- Sc3Al2N5 (C2/m): PET-OMAD-S (machine-learned potential) K_0 213 GPa
- SiSSe (P3m1), in the unit cell of GeSSe: optB88-vdW K_0 27 GPa
- face-centered cubic Ag: PBEsol K_0 119 GPa; vs expt.: bulk modulus = 103 GPa (isotropic)
- L12 TaIr3 (Pm-3m): PBE K_0 327 GPa
- CaCdGeSe3 (P-6): PBE K_0 42 GPa
- HfVWC2 (R3m): PET-OMAD-S (machine-learned potential) K_0 234 GPa
- Mg2PI (P3m1): PBEsol K_0 25 GPa
- alpha-cristobalite-like CO2: PBE K_0 126 GPa; vs expt.: CO2 (Pa-3): bulk modulus = 6.35 GPa (150 K, adiabatic)
- B5AlSb6 (Cm): SevenNet-0 (machine-learned potential) K_0 98 GPa
- RuTe2 (Pa-3): PBE K_0 114 GPa
- Al2AsSb (R3m): PBEsol K_0 61 GPa
- K5RbS6 (Amm2): PET-OMAD-S (machine-learned potential) K_0 20 GPa
- wurtzite CdTe: PW91 K_0 36 GPa; vs expt.: CdTe (zincblende, F-43m): bulk modulus = 42.5 GPa (ultrasonic)
- HfTiO4 (P63): PBEsol K_0 87 GPa; vs expt.: HfTiO4 (columbite-type (alpha-PbO2), disordered cations, Pbcn): bulk modulus = 147 GPa (ceramic, 300 K, high-pressure x-ray diffraction)
- GaSBr (Pmmn): rev-vdW-DF2 K_0 28 GPa
- Hf2Rh3Zn3 (P4mm): PET-OMAD-S (machine-learned potential) K_0 147 GPa
- NaAlSSe (R3m): PET-MAD-S 1.6 (machine-learned potential) K_0 31 GPa
- In2GaS3 (Immm): PET-MAD-S 1.6 (machine-learned potential) K_0 47 GPa
- MnFeCo2 (P4/mmm): MEAM (force field) K_0 194 GPa
- rock-salt SnS: LDA K_0 64 GPa; vs expt.: SnS (alpha): bulk modulus = 36.6 GPa
- K2O6BrCl (Cm): SevenNet-l3i5 (machine-learned potential) K_0 16 GPa
- Li2Fe2CS (P4mm): MACE-MPA-0 (machine-learned potential) K_0 60 GPa
- wurtzite InSb: LDA K_0 47 GPa; vs expt.: InSb (zincblende, F-43m): bulk modulus = 47 GPa
- Sb2SSeI2 (P21/m): PET-MAD-S 1.6+D3(BJ) (machine-learned potential) K_0 20 GPa